Simulation summary

RbIr4Al3Sb (P4/nmm) | r2SCAN+rVV10 | net magnetic moment μ: 0.00 μB/atom
rhombohedral Rb6OSeF2 (R-3), (10-14) surface plane | r2SCAN meta-GGA (remark: on (10−14), next to O and Rb) | final-state energy for H2 dissociation onto adjacent sites (r2SCAN): -1.14 eV
orthorhombic BaYScTe4 (Pnma), (100) surface plane | r2SCAN meta-GGA | VBM depth below vacuum: 4.48 eV
cubic Hf8Zr13Nb6N27 (Fm-3m) | r2SCAN meta-GGA | mean atomic volume: 11.6 Å³ per atom
trigonal SrAl2Ge2 (P-3m1), (01-12) surface plane | r2SCAN meta-GGA | surface energy σ: 0.80 J m-2
orthorhombic Rb3Li3Zn3TeS5 (Imm2) | r2SCAN+rVV10 | mean atomic volume: 22.5 Å³ per atom
tetragonal Cu4O3 (I41/amd) | r2SCAN+U | density ρ: 6.02 g/cm3 | E_compound − E_competing phases: 4 meV per atom; vs experiment: density 6.04 g/cm³ (paramelaconite, tetragonal)
orthorhombic Na2Ru2O7 (Ima2), (010) surface plane | r2SCAN meta-GGA | surface energy σ: 0.29 J m-2
orthorhombic Lu2ZrO5 (Cmcm), neutral vacancy on the Lu sublattice (V_Lu) | r2SCAN meta-GGA | ΔM_tot per vacancy: 1 Bohr magnetons
Be2TaN3 (Cmc21) | DD-RSH-CAM with spin-orbit coupling | calculated difference between the lowest direct and fundamental band gaps (E_dir − E_g) in DD-RSH-CAM: 0.26 eV
BiPtTe (P3m1) | r2SCAN meta-GGA | formation enthalpy: -0.36 eV atom⁻¹
cubic Hg4Ge23 (Pm-3n) | r2SCAN+rVV10 | mean atomic volume: 22.2 Å³ per atom
Zr4NbHgCdTlB8 (P3m1), (0001) surface | r2SCAN meta-GGA | surface energy σ: 0.38 J m-2
tetragonal NbGeAs (P4/nmm) | r2SCAN+rVV10 | K_0: 153 GPa
KIr2O4 (Pmmn) | r2SCAN meta-GGA (remark: the magnetic order is undecided) | net magnetic moment μ: 0.07 μB/atom
tetragonal ordered Sr0.5Ca0.5Be2Al2N4 (P4/m) | PBEsol ΔSCF, scaled to measurement | estimated energy of the first Ce³⁺ 4f–5d absorption band: 2.13 eV
tetragonal Hf6IrGa2 (I4/mcm), neutral vacancy on the Ga sublattice (V_Ga) | r2SCAN meta-GGA | ΔM_tot per vacancy: 0.00 Bohr magnetons
tetragonal Ta3W2Ni4 (P4/mmm) | r2SCAN meta-GGA | current spin polarization P (majority minus minority): 0.00 % | ω_p,min over all directions: 1.92 eV | intraband plasma frequency maximised over crystal directions: 4.46 eV | ρλ: 15.9 10⁻¹⁶ Ω m² | ρ × λ (best axis): 11.6 10⁻¹⁶ Ω m² | highest ρλ among the transport axes: 61.7 10⁻¹⁶ Ω m²
orthorhombic LiCdAlP2 (I212121) | r2SCAN meta-GGA | density ρ: 3.57 g/cm3 | E_compound − E_competing phases: 42 meV per atom | cohesive energy: 3.20 eV atom⁻¹
rhombohedral AlO(OH) (R3m) | vdW-DF-cx | density ρ: 3.15 g/cm3 | E_compound − E_competing phases: 20 meV per atom; vs experiment: AlO(OH) (phase not stated): density 3.03 g/cm³
orthorhombic Zr4NbMoC2N2 (Pmma) | r2SCAN meta-GGA | calculated E_gap: 0.00 eV
MoNiPd (Pmmn) | r2SCAN meta-GGA | shear modulus: 101 GPa | Young modulus: 266 GPa
orthorhombic Cs3VO4 (Pnma), N incorporated on the O sublattice (N_O) | r2SCAN, against HSE06's band edges | donor transition level below the conduction band minimum: 4.06 eV | dopant acceptor level above the VBM: 2.64 eV | ionisation energy of the defect's deepest level with respect to the closer band edge: 2.64 eV
ordered inverse spinel Mg2SnO4 (P4122) | r2SCAN+rVV10 | K_0: 150 GPa